{"formula": "hydrogen bromide phase III", "sg": "Cmc21", "xc": "hybrid DFT (HSE06)", "calculated minimum direct band gap [eV]": 5.99}
{"formula": "TaScS4", "sg": "P2", "xc": "hybrid DFT (HSE06)", "calculated minimum direct band gap [eV]": 1.42}
{"formula": "sodium thiosulfate", "sg": "Cm", "xc": "hybrid DFT (HSE06)", "calculated minimum direct band gap [eV]": 5.78}
{"formula": "layered perovskite Ta2SrLi2O7", "sg": "I4/mmm", "xc": "hybrid DFT (HSE06)", "calculated minimum direct band gap [eV]": 4.16, "experiment": "Ta2SrLi2O7 (Cmcm): optical gap = 3.9 eV (roughly, at an unstated temperature, by diffuse reflectance, on a powder)"}
{"formula": "HgGeF6", "sg": "R-3", "xc": "hybrid DFT (HSE06)", "calculated minimum direct band gap [eV]": 4.96}
{"formula": "AgCuI2", "sg": "P-4m2", "xc": "hybrid DFT (HSE06)", "calculated minimum direct band gap [eV]": 2.34}
{"formula": "YTl2LiF6", "sg": "Fm-3m", "xc": "hybrid DFT (HSE06)", "calculated minimum direct band gap [eV]": 5.65, "theoretical density [g cm⁻³]": 6.40, "ΔE vs. competing phases [meV/atom]": 51}
{"formula": "AlGeF7", "sg": "Imma", "xc": "hybrid DFT (HSE06)", "calculated minimum direct band gap [eV]": 8.43}
{"formula": "Zn2SrSb2", "sg": "P-3m1", "xc": "hybrid DFT (HSE06)", "calculated minimum direct band gap [eV]": 0.38, "experiment": "band gap = 0.27 eV (polycrystal, thermal gap from the Seebeck maximum)"}
{"formula": "Cs2Te2S", "sg": "Cc", "xc": "r²SCAN+rVV10", "calculated minimum direct band gap [eV]": 1.14}
{"formula": "CdLiRbO2", "sg": "C2/m", "xc": "DFT (r2SCAN)", "calculated minimum direct band gap [eV]": 1.77}
{"formula": "RbYSe4", "sg": "P4/nbm", "xc": "hybrid DFT (HSE06)", "calculated minimum direct band gap [eV]": 2.10}
{"formula": "Na3SCl", "sg": "P63mc", "xc": "hybrid DFT (HSE06)", "calculated minimum direct band gap [eV]": 3.48}
{"formula": "OsMg2H6", "sg": "R-3", "xc": "DFT (r2SCAN)", "calculated minimum direct band gap [eV]": 3.84}
{"formula": "lithium tetrafluoroaurate", "sg": "Ibam", "xc": "r²SCAN+rVV10", "calculated minimum direct band gap [eV]": 2.58}
{"formula": "HoBi2O4I", "sg": "P4/mmm", "xc": "hybrid DFT (HSE06)", "remark": "4f levels left out", "calculated minimum direct band gap [eV]": 2.68}